DFT results

CaAl2Si2-type Mg2BaAs2, start: r²SCAN by G0W0@r2SCAN -> least direct gap by G0W0 from r2SCAN 2.58 eV, excess of the least direct gap over the band gap by G0W0 from r2SCAN 0.51 eV
Cd2SnSiP4 [I-4], start: r²SCAN by G0W0@r2SCAN -> least direct gap by G0W0 from r2SCAN 1.98 eV, excess of the least direct gap over the band gap by G0W0 from r2SCAN 0.00 eV
Ba3SbP [P21/c], start: r²SCAN by G0W0@r2SCAN -> least direct gap by G0W0 from r2SCAN 1.43 eV, excess of the least direct gap over the band gap by G0W0 from r2SCAN 0.03 eV
MgZn3Se4 [I-42m], start: r²SCAN by G0W0@r2SCAN -> least direct gap by G0W0 from r2SCAN 3.20 eV, excess of the least direct gap over the band gap by G0W0 from r2SCAN 0.00 eV
Nb2MgO6 [Pbcn], start: r²SCAN by G0W0@r2SCAN -> least direct gap by G0W0 from r2SCAN 5.69 eV, excess of the least direct gap over the band gap by G0W0 from r2SCAN 0.00 eV; vs experimental value: optical gap = 4.2 eV (single crystal, 15 K, optical absorption edge)
double perovskite NbInBa2O6, start: r²SCAN by G0W0@r2SCAN -> least direct gap by G0W0 from r2SCAN 5.62 eV, excess of the least direct gap over the band gap by G0W0 from r2SCAN 0.06 eV
NbCoO4 [C2/m], start: r²SCAN by G0W0@r2SCAN -> least direct gap by G0W0 from r2SCAN 1.82 eV, excess of the least direct gap over the band gap by G0W0 from r2SCAN 0.00 eV
Bi4Te3Se3 [R3m], start: r²SCAN by G0W0@r2SCAN -> least direct gap by G0W0 from r2SCAN 0.68 eV, excess of the least direct gap over the band gap by G0W0 from r2SCAN 0.00 eV
GaBaF5 [P212121], start: r²SCAN by G0W0@r2SCAN -> least direct gap by G0W0 from r2SCAN 10.81 eV, excess of the least direct gap over the band gap by G0W0 from r2SCAN 0.00 eV
sapphire (Al2O3), start: r²SCAN by G0W0@r2SCAN -> least direct gap by G0W0 from r2SCAN 9.64 eV, excess of the least direct gap over the band gap by G0W0 from r2SCAN 0.00 eV; vs experimental value: band gap = 8.8 eV (α, direct)